Simulation summary

| compound | space group | case | method | remark | result | experiment |
|---|---|---|---|---|---|---|
| 2H-silicon | - | - | PBE | - | volume 20.4 Å³ per atom | Si (Fd-3m): volume 20.02 Å³/atom (diffraction) |
| Ga$_{5}$P$_{2}$As$_{3}$ | Imm2, No. 44 | (100)-oriented surface, 5.9 Å film | LDA | doubtful: it includes the strain energy of another functional's geometry | surface energy 0.93 J/m² | - |